Calculated properties

ordered Sr2Mg0.5Cd0.5PAs (space group Pm) by r2SCAN => lowest Γ-point phonon frequency excluding acoustic modes (imaginary reported as negative) 49.46 cm-1
rubidium calcium cadmium telluride Rb2CaCd2Te4 (space group C2/m), with the lattice vectors of Cs2CaCd2Te4 by evGW0@PBEsol => calculated Eg^dir 2.347 eV
dinickel boride (space group I4/mcm), ε = +2.4% along [001], all other strain components zero by r2SCAN (remark: without LO-TO splitting) => highest optical phonon frequency at Γ 480 cm-1
Sr-Ca-Cu compound SrCa3Cu (space group Pm-3m) by LDA => volume per atom 34.8 Å^3/atom
Y-Ni-Sn compound Y2Ni2Sn (space group Immm) by HSE06 => volume per atom 19.7 Å^3/atom
Hf-Mn-Ir-Rh compound HfMnIrRh (space group F-43m) by LDA => near-Fermi-level density of states (DOS, window half-width ≈ 0.2 eV) 0.391 states/eV per atom, avg. Fermi velocity vF 3.584 10⁵ m/s, spin polarization near the Fermi level -37.08 %, highest spin magnetic moment among all atomic sites 3.633 μ_B
GaYO2Te (space group P4mm) by HSE06 => volume per atom 18.0 Å^3/atom
Ti-Nb-Ru compound Ti2Nb2Ru (space group R-3m) by HISS => bulk modulus B 176 GPa
HfTiSi (space group P-62m) by PET-OMat-S (machine-learned potential) => formation energy from the elements -0.72 eV atom⁻¹
V-W-Ta compound V2WTa2 (space group R-3m) by vdW-DF-cx => near-Fermi-level density of states (DOS, window half-width ≈ 0.2 eV) 1.303 states/eV per atom
Sc-Cu-Zn compound Sc3Cu2Zn3 (space group P-62m), with the lattice vectors of Sc3Pd2Zn3 by r2SCAN => near-Fermi-level density of states (DOS, window half-width ≈ 0.2 eV) 0.820 states/eV per atom
lanthanum thallium oxide LaTlO3 (space group P63/mmc), with the lattice vectors of LaInO3 by r²SCANh => calculated energy band gap 2.34 eV
AuCu6Zn (space group P4/mmm) by r2SCAN => volume per atom 12.5 Å^3/atom
Lu-Cu-Au compound Lu10CuAu (space group I4/mmm), ε = +2.4% along [001], all other strain components zero by r2SCAN (remark: without LO-TO splitting) => highest optical phonon frequency at Γ 116 cm-1
hafnium tin selenide HfSnSe4 (space group Cmmm) by HSE06 => calculated energy band gap 0.00 eV
Mn-Fe-Pd compound MnFe2Pd3 (space group P4/mmm) by PBEsol (remark: not the ground state) => speed of sound (shear waves, polycrystal) 2.838 km s⁻¹, Debye temperature from elastic constants 396.5 K
Pt-Rh compound PtRh3 (space group Cmmm) by PET-OMAD-S (machine-learned potential) => G_VRH 159.4 GPa, polycrystalline Young's modulus (Hill) 405.9 GPa, Voigt-Reuss-Hill Poisson ratio ν_VRH 0.273, longitudinal sound velocity vl (polycrystalline) 5.815 km s⁻¹, speed of sound (shear waves, polycrystal) 3.248 km s⁻¹, Debye temperature from elastic constants 448.3 K
cesium sodium scandium chloride CsNa2ScCl6 (space group R3) by PET-OMAD-S (machine-learned potential) (remark: without LO-TO splitting) => highest optical phonon frequency at Γ 297 cm-1
Zn2SO (space group Pm) by PBEsol => conduction-band effective mass 0.15 m₀
Mg-Hf-Au compound MgHf2Au3 (space group P4/mmm) by SevenNet-l3i5 (machine-learned potential) => lowest Γ-point phonon frequency excluding acoustic modes (imaginary reported as negative) 43.88 cm-1
ZnAu2SiTe4 (space group I-42m) by HSE06 => formation energy from the elements -0.19 eV atom⁻¹
barium tungsten oxide Ba2WO5 (space group Pnma) by DSH => calculated energy band gap 5.50 eV; vs observed: band gap 3.9 eV (powder, UV-vis diffuse reflectance)
Zr3S2Se4 (space group P-3m1), +2% biaxial strain in the (0001) plane, other dimensions held by LDA => E(ε) − E(0) 8.703 meV atom⁻¹, mean in-plane normal stress in the tension-positive convention 2.935 GPa
rubidium beryllium phosphide Rb4BeP2 (space group R-3m) by WC (remark: doubtful: it includes the strain energy of another functional's geometry) => formation energy from the elements -0.35 eV atom⁻¹